When RuGe2 (space group C2/m) (-1% uniaxial strain along [100]) is calculated with HSE06 (remark: doubtful), the theoretical smallest valence-to-conduction band gap at the same k-point is 0.538 eV.
We ran HSE12 on MgAl2S4 (space group P-42m) and found that its theoretical smallest valence-to-conduction band gap at the same k-point is 4.548 eV. When MgAl2S4 (Pnma) is measured, the optical gap is 4.33 eV (at 13 K, by optical absorption, on a single crystal).
When BeAlB (space group F-43m) is calculated with HISS (remark: doubtful), the theoretical smallest valence-to-conduction band gap at the same k-point is 3.235 eV.
We ran DD-r2SCANH on MgSiF6 (space group Fm-3m) and found that its theoretical smallest valence-to-conduction band gap at the same k-point is 14.70 eV.
When MgHfIrTl (space group F-43m) (in the unit cell of MgHfIrAl) is calculated with PBEsol+D3(BJ)-ATM, the theoretical smallest valence-to-conduction band gap at the same k-point is 1.302 eV.
We ran PBEsol on Ag3VS2Te2 (space group Cmm2) and found that its theoretical smallest valence-to-conduction band gap at the same k-point is 0.707 eV.
When Rb2Ag2SeTe (space group P-6m2) (in the unit cell of K2Ag2SeTe) is calculated with r2SCAN0, the theoretical smallest valence-to-conduction band gap at the same k-point is 1.881 eV.
We ran HSE06 on SrGe4O9 (space group C2) (in the unit cell of CaGe4O9) and found that its theoretical smallest valence-to-conduction band gap at the same k-point is 5.370 eV.
When Ba2LaNbO6 (space group I4/m) is calculated with TASK, the theoretical smallest valence-to-conduction band gap at the same k-point is 4.379 eV.
We ran HSE06 on GaAl2N3 (space group P63mc) and found that its theoretical smallest valence-to-conduction band gap at the same k-point is 4.582 eV. Experiment gives GaAl2N3 (alloy, P63mc) a band gap of 4.87 eV (film, optical transmittance and reflectance).
We ran HSE06 on scheelite LuNbO4 (space group I41/a) and found that its theoretical smallest valence-to-conduction band gap at the same k-point is 5.449 eV and its harmonic mean of the directional hole effective masses is 1.968 m₀.
When Mg2Al2Te4Se (space group P-3m1) (+1% uniaxial strain along [1-100]) is calculated with HSE06+D3, the theoretical smallest valence-to-conduction band gap at the same k-point is 1.690 eV.
When 4H-SiC (space group P63mc) (under 15 GPa) is calculated with QSGW, the theoretical smallest valence-to-conduction band gap at the same k-point is 4.804 eV. Measurements on SiC (cubic, F-43m) at ambient pressure find a smallest direct gap of 6.0 eV (300 K).
When In2Al3P4Sb (space group R3m) (-1% equibiaxial strain in (11-20)) is calculated with DSH, the theoretical smallest valence-to-conduction band gap at the same k-point is 1.345 eV.
We ran HSE06+D3 on Te2Se (space group P63mc) (+2% [1-100] uniaxial strain) and found that its theoretical smallest valence-to-conduction band gap at the same k-point is 0.833 eV, its energy difference ΔE with respect to the unstrained lattice is 2.183 meV/atom and its uniaxial stress σ (positive in tension) is 1.116 GPa.
We ran DD-r2SCANH on BeMg4Se5 (space group I-4) (in the unit cell of BeCd4Se5) and found that its theoretical smallest valence-to-conduction band gap at the same k-point is 4.283 eV.
When HgCd3S2Se2 (space group Pmm2) (in the unit cell of HgMg3S2Se2) is calculated with PBE0, the theoretical smallest valence-to-conduction band gap at the same k-point is 2.007 eV.
We ran HSE06 on MgAl2Te4 (space group I-4) and found that its theoretical smallest valence-to-conduction band gap at the same k-point is 3.015 eV and its harmonic mean of the directional hole effective masses is 0.407 m₀.
We ran MS2 on HfSiC2 (space group P63mc) (under 2.5 GPa) and found that its theoretical smallest valence-to-conduction band gap at the same k-point is 1.246 eV.
When Mg2CdZnSe2S2 (space group C2) is calculated with DSH, the theoretical smallest valence-to-conduction band gap at the same k-point is 3.685 eV.
When alpha-V2O5 (space group Pmmn) is calculated with PBEsol0, the theoretical smallest valence-to-conduction band gap at the same k-point is 4.468 eV. Experiment gives it a smallest direct gap of 2.3 eV (powder, diffuse reflectance).
We ran r²SCAN on AgPbBr3 (space group Pm) (+2.4% biaxial strain in the (001) plane) and found that its theoretical smallest valence-to-conduction band gap at the same k-point is 2.698 eV.
When ScInAl2N4 (space group P-4m2) (+0.8% biaxial strain in the (001) plane) is calculated with HSE06, the theoretical smallest valence-to-conduction band gap at the same k-point is 3.253 eV, the energy difference ΔE with respect to the unstrained lattice is 0.902 meV/atom and the mean in-plane stress σ_∥ (positive = tensile) is 1.532 GPa.
We ran HSE06 on Au2ZnSiO4 (space group I-4) (remark: doubtful) and found that its theoretical smallest valence-to-conduction band gap at the same k-point is 0.838 eV.